r2SCAN run on rock-salt lanthanum phosphide (space group Fm-3m, no. 225) finished: average volume per atom = 27.9 Å3/atom [experimental value: volume = 27.34 Å³/atom (diffraction)]